Computed values

Hf4SSe5Te2 (#6) / r²SCAN+rVV10 / volume: 26.3 Å³ per atom
In3Ga2P4As (#44), -1% (001) biaxial strain / SevenNet-0 (machine-learned potential) / volume: 24.3 Å³ per atom
Rb2Mg2H4ClF (#139) / r²SCAN+D4 / volume: 16.0 Å³ per atom
Pt3S2 (#155) / r²SCAN-L / volume: 17.5 Å³ per atom
HfV3C4 (#221) / PBEsol / volume: 9.7 Å³ per atom
Sr3InO (#221), +1% (001) biaxial strain / PBEsol / volume: 27.4 Å³ per atom
ReRh2 (#63), +1% (010) biaxial strain / PBEsol / volume: 13.9 Å³ per atom
AgAlGeSe2S2 (#5) / MACE-MPA-0 (machine-learned potential) / volume: 24.4 Å³ per atom
Cu2HgSnS4 (I-4) / CHGNet 0.3.0 (machine-learned potential) / volume: 21.8 Å³ per atom
Sc6GaN7 (#148) / r²SCAN / volume: 11.1 Å³ per atom
r-BN (R3m) / LDA / volume: 8.5 Å³ per atom; vs lab value: BN (F-43m): volume = 5.91 Å³/atom (diffraction)
Mo3Ru (#71) / HSE06 / volume: 14.9 Å³ per atom
Si3C (#186) / HISS / volume: 14.5 Å³ per atom
Co5PtNi2 (#139) / r²SCAN / volume: 11.4 Å³ per atom
MgInBr2Cl (P4/mmm) / vdW-DF / volume: 30.7 Å³ per atom
RbPbSbCl6 (P312), at 1 GPa / r²SCAN / volume: 33.1 Å³ per atom
HfFe2Pd9 (#164) / MACE-MPA-0 (machine-learned potential) (remark: not the ground state) / volume: 15.4 Å³ per atom
Li3TaO4 (C2/m) / WC / volume: 9.3 Å³ per atom; vs lab value: Li3TaO4 (C2/c): volume = 9.43 Å³/atom (293 K, diffraction)
LiZrAsO5 (#15) / r²SCAN+rVV10 / volume: 13.3 Å³ per atom
Al2GaBAs4 (#25) / HSE06 / volume: 20.4 Å³ per atom
Cu3Sc (#139) / LDA / volume: 13.2 Å³ per atom
cadmium fluoride (CdF2) (#62) / PBEsol+D3(BJ) / volume: 11.8 Å³ per atom; vs lab value: CdF2 (Fm-3m): volume = 13.03 Å³/atom (diffraction)
CsGaSe2 (C2/c), at 1 GPa / r²SCAN / volume: 32.8 Å³ per atom
B2NP (#156), pressure: 16 GPa / HSE06 / volume: 8.1 Å³ per atom
Ga3AlPAs3 (#38) / GFN1-xTB (tight binding) / volume: 23.0 Å³ per atom
AgNi2VS4 (P-42m), +1.2% uniaxial strain along [110] / r²SCAN / volume: 20.7 Å³ per atom
Nb3Sb (#223), pressure: 8 GPa / PBEsol / volume: 17.2 Å³ per atom; vs lab value: Nb3Sb (Pm-3n) at ambient pressure: volume = 18.19 Å³/atom (diffraction)
Mg3HgS4 (#215), pressure: 1 GPa / PBEsol / volume: 22.8 Å³ per atom
Cd3Hg2S5 (#160), under uniaxial strain of -2% in the [0001] direction / r²SCAN / volume: 25.5 Å³ per atom
In4BiSb2Se (#121) / r²SCAN+D4 / volume: 35.5 Å³ per atom
BaSbAs (#156) / AM05 / volume: 31.6 Å³ per atom
Mg2Zr2Li (I4/mmm) / PET-OMat-S (machine-learned potential) (remark: doubtful: it relaxed to a cell whose proportions differ from the given one's by over 8%) / volume: 21.0 Å³ per atom